DFT results

BLYP run on Cs2HI in P4/mbm finished: average volume per atom = 45.5 Å^3/atom
PBE run on cubic NbMn2Al intermetallic in Fm-3m finished: N(E) within ~0.2 eV of EF = 0.760 states/eV per atom, Fermi-surface average of vF = 2.288 10⁵ m/s, spin polarisation of the electronic states near the Fermi level = -97.39 %, highest spin magnetic moment among all atomic sites = 1.179 μB
PBEsol run on trigonal In2AlNP2 in P3m1, (11-20) facet, 3.8 Å film finished: surface formation energy = 0.61 J/m²
HSEsol run on ThCl4 in I41/amd, (110) surface, 17.9 Å film finished: VBM depth below vacuum = 9.14 eV
PW91 run on ZrGeSb in P4/nmm finished: N(E) within ~0.4 eV of EF = 0.357 states/eV per atom
vdW-DF-cx run on beta-Sn finished: average volume per atom = 28.0 Å^3/atom; vs experiment: volume = 27.05 Å³/atom (diffraction)
optB88-vdW run on rhombohedral InGaAl2O6 (indium gallium aluminum oxide) in R3, neutral Al antisite on the In site (AlIn), 40-atom cell finished: computed largest energy gap near the Fermi level = 3.283 eV, computed E_LUMO − E_HOMO = 3.283 eV
HSE06@PBE run on orthorhombic MgCdZn4O6 (magnesium cadmium zinc oxide) in Pmm2, neutral O vacancy defect (VO) (next to 1 Mg and 3 Zn), 24-atom cell finished: computed largest energy gap near the Fermi level = 1.637 eV, computed E_LUMO − E_HOMO = 1.637 eV
HSEsol run on orthorhombic Cs2O (cesium oxide) in Pnnm, (001) facet, 10.5 Å film finished: VBM depth below vacuum = 2.18 eV
r2SCAN+rVV10 run on C15 LaRu2 finished: N(E) within ~0.4 eV of EF = 1.230 states/eV per atom
GFN1-xTB (tight binding) run on NbWS2Se2 in P3m1, Sb substituting for Se (next to 3 Nb), 1 in 8 finished: N(E) within ~0.4 eV of EF = 0.554 states/eV per atom
PBE0 run on monoclinic ordered InSe0.625S0.375 in Pm finished: computed largest energy gap near the Fermi level = 1.890 eV, computed E_LUMO − E_HOMO = 1.890 eV
r2SCAN run on Cu2WS4 (copper tungsten sulfide), As on the S site (AsS) in a sheet, 12.5% As (remark: doubtful) finished: EA = 5.37 eV
LDA run on tetragonal Fe2B in I4/mcm, (101) surface, 8.0 Å film finished: total magnetic moment per atom = 1.16 μB/atom
HSE06@PBE run on HfGeO4 in Cmmm, (100) surface, 12.9 Å film finished: EA = 6.20 eV
PBEsol run on orthorhombic YSc2In2N5 (yttrium scandium indium nitride) in Immm, (010) facet, 9.3 Å film finished: ⟨dNN⟩ = 2.248 Å, slab thickness between the outermost nuclei = 7.171 Å, closest atom–atom distance = 2.192 Å
MACE-MPA-0 (machine-learned potential) run on orthorhombic TaIrSi (tantalum iridium silicide) in Pnma finished: heat of formation = -0.82 eV atom⁻¹
PBE run on M-type LuTaO4 finished: closest atom–atom distance = 1.870 Å
PBEsol run on hexagonal ZrSiC2 in P6_3mc, under +1% of biaxial strain in the (0001) plane (on the ordered crystal's own axes) finished: cell parameter a = 3.319 Å, cell length c = 11.18 Å
SevenNet-0 (machine-learned potential) run on TiSi2-type TiGe2, (010) facet, 8.5 Å film finished: surface formation energy = 0.77 J/m²
PBE+D3(BJ) run on 4H-GaSe, two-dimensional crystal, 1 layer finished: computed band gap = 2.06 eV; vs experiment: GaSe (P63mc): band gap = 2.3 eV (film, 3 layers, 77 K, scanning tunnelling spectroscopy)
PET-MAD-S 1.6+D3(BJ) (machine-learned potential) run on triclinic GaBAl10N12 in P1 finished: longitudinal acoustic velocity (polycrystalline average) = 10.37 km s⁻¹, isotropic aggregate VS = 6.079 km s⁻¹, Debye temperature (elastic) = 932.2 K
r2SCAN run on Si2CSn in R3m finished: average volume per atom = 18.0 Å^3/atom
PBEsol run on monoclinic Hf3NbN4 (hafnium niobium nitride) in C2/m finished: N(E) within ~0.4 eV of EF = 0.310 states/eV per atom